Crystal; Symmetry; Case; Method; Volume [Å³/atom]; lab value
LiCrVO3; No. 12; -; PBE+U; 9.5; -
LiV2B6; No. 191; -; DFT (r2SCAN); 8.2; -
Nd8Pt9Sb7; No. 216; -; DFT (r2SCAN); 25.2; -
U5Ir3C; No. 193; -; DFT (r2SCAN); 20.3; -
Tl2HgI4; No. 40; -; r2SCAN+rVV10; 39.3; -
Th3CoNi2In3; No. 189; nonmagnetic calculation; DFT (r2SCAN); 21.4; -
Rb2MgZnBr6; No. 83; -; DFT (r2SCAN); 29.5; -
Rh5Be4Ge; No. 166; -; DFT (r2SCAN); 11.2; -
Ni6Si2As; No. 189; -; DFT (PBE); 11.5; -
MnFeO3; No. 146; -; DFT (r2SCAN); 9.9; -
MnPd2F6; P-31m; -; r2SCAN+U; 13.3; -
MgPt(CN)6; No. 225; -; r2SCAN+rVV10; 21.3; -
Li4Se3S; Pmn21; -; DFT (r2SCAN); 22.1; -
NbNCl; No. 59; -; HSE06+D3; 16.6; -
Sr2PI2; No. 12; -; r2SCAN+rVV10; 35.6; -
ThMn2C2; P-3m1; -; DFT (r2SCAN); 13.6; -
Ce2Ti3Si4; No. 14; -; DFT (PBE); 18.3; -
Ba2ReO4; No. 139; -; DFT (r2SCAN); 15.6; -
BaMg3Te4; No. 121; -; r2SCAN+rVV10; 33.6; -
Sc2Zr2NbGa3; No. 87; -; DFT (PBE); 19.4; -
TaReRu2; No. 225; -; DFT (r2SCAN); 15.2; -
RbAuBr3; No. 12; -; DFT (r2SCAN); 34.1; volume 33.93 Å³/atom (diffraction)
KAsTeO6; No. 149; -; r2SCANh; 14.5; -
PrMgPt; No. 189; -; DFT (r2SCAN); 22.9; volume 22.48 Å³/atom (diffraction)